Computed values

| Crystal | Space group | Theory | Result | observed |
|---|---|---|---|---|
| HgGaS2Cl | I-4 | HSE | calculated direct band gap 2.49 eV | - |
| CsKLiCuTe2 | P-4m2 | HSE06+D3 | calculated direct band gap 1.94 eV; calculated E_gap with SO coupling 1.70 eV; ρ 4.90 g/cm³; signed distance to the hull of all other phases (positive above) 23 meV per atom | - |
| Al3CrO6 | R3 | HSE | calculated direct band gap 5.66 eV | - |
| Cu2CdSiTe4 | I-4 | HSE | calculated direct band gap 1.40 eV; calculated E_gap with SO coupling 1.15 eV; ρ 5.68 g/cm³; signed distance to the hull of all other phases (positive above) 17 meV per atom | Cu2CdSiTe4 (stannite, I-42m): density = 5.86 g/cm³ (300 K, X-ray) |
| CsAgHfTe3 | Cmcm | HSE | calculated direct band gap 0.42 eV; calculated E_gap with SO coupling 0.24 eV | - |
| Cs4NbAlAs4 | I222 | HSE | calculated direct band gap 1.19 eV; calculated E_gap with SO coupling 1.09 eV | - |
| LiScZrSn2Ta2O13 | P2_1 | HSE | calculated direct band gap 5.35 eV; calculated E_gap with SO coupling 5.28 eV; ρ 6.81 g/cm³; signed distance to the hull of all other phases (positive above) 67 meV per atom | - |
| Cs2MgSiS4 | Fddd | HSE | calculated direct band gap 4.37 eV; ρ 2.83 g/cm³ | - |
| Be4BPS4 | R3m | HSE | calculated direct band gap 4.37 eV | - |
| BiTaO4 (bismuth orthotantalate) | P-1 | HSE | calculated direct band gap 4.12 eV; calculated E_gap with SO coupling 3.76 eV | band gap = 3.06 eV (powder, UV-vis diffuse reflectance), band gap = 2.77 eV (powder, UV-visible diffuse reflectance) |
| SrTeSe2 | P-42_1m | HSE | calculated direct band gap 1.89 eV | - |
| Ca3Cu2Al2O5S2 | I4/mmm | HSE | calculated direct band gap 3.18 eV | - |
| alpha-lead monoxide | P4/nmm | HSE | calculated direct band gap 3.24 eV; calculated E_gap with SO coupling 1.81 eV | smallest direct gap = 2.84 eV (300 K, optical absorption), band gap = 1.94 eV (an indirect gap, at 300 K, by optical absorption, on a single crystal) |
| CdTe (cadmium(II) telluride) | Pbca | HSE | calculated direct band gap 1.67 eV | CdTe (F-43m): band gap = 1.49 eV (300 K) |
| Bi4V2W2O17 | P1 | r2SCAN+U | calculated direct band gap 2.84 eV | - |
| AsPS3 | P21/c | HSE | calculated direct band gap 2.99 eV | - |
| Ca3Eu2C3P2 | Pnma | r²SCAN | calculated direct band gap 0.45 eV | - |
| Li2ZnSiSe4 | Pmn2_1 | HSE | calculated direct band gap 3.02 eV; calculated E_gap with SO coupling 2.96 eV | - |
| K3Na2Au3Hf4O12 | C2/m | HSE | calculated direct band gap 3.42 eV; calculated E_gap with SO coupling 3.21 eV | - |
| ScAs2I9 | P1 | HSE | calculated direct band gap 2.80 eV | - |
| K2SrO2 | Pbcn | HSE | calculated direct band gap 3.14 eV; calculated E_gap with SO coupling 3.14 eV; ρ 2.99 g/cm³ | - |
| Na2Sr2(O2)3 | C2/m | HSEsol | calculated direct band gap 4.73 eV; calculated E_gap with SO coupling 4.51 eV; ρ 3.99 g/cm³; signed distance to the hull of all other phases (positive above) 22 meV per atom | - |
| K3AsO3 | P2_13 | HSE | calculated direct band gap 4.90 eV; calculated E_gap with SO coupling 4.90 eV | - |
| Sr6O5(O2) | P4/nmm | r²SCAN | calculated direct band gap 3.15 eV | - |
| yttrium aluminum garnet (Y3Al5O12) | - | HSE | calculated direct band gap 6.25 eV | band gap = 6.5 eV |
| MgBeSe2 | Pna2_1 | HSE | calculated direct band gap 4.12 eV | - |
| ordered In0.5Al0.5Te | C2/c | HSE | calculated direct band gap 0.74 eV; calculated E_gap with SO coupling 0.64 eV | - |
| Cu4Al4Si7Se18 | C2 | HSE | calculated direct band gap 1.98 eV; calculated E_gap with SO coupling 1.93 eV | - |
| BiInF8 | I4/m | HSE06+D3 | calculated direct band gap 3.67 eV; ρ 3.43 g/cm³ | - |
| Maddrell's salt (sodium metaphosphate) | P2_1/c | HSE | calculated direct band gap 7.23 eV | - |
| ordered Hg0.25Cd0.75O | Cmmm | HSE | calculated direct band gap 0.79 eV; calculated E_gap with SO coupling 0.53 eV | - |
| As2O5 (diarsenic pentoxide) | P2_1/c | HSE | calculated direct band gap 3.28 eV; calculated E_gap with SO coupling 3.24 eV | - |